DFT results

compound & symmetry & case & experiment & method & remark & result \\
\hline
Si5C3Ge2 & I-4m2 & +1.6% biaxial strain in the (001) plane, other dimensions held & - & r2SCAN & without LO-TO splitting & highest zone-center phonon frequency 699 cm-1 \\
CaO & - & - & volume 13.91 Å³/atom (diffraction) & LDA & - & volume 13.1 Å³/atom \\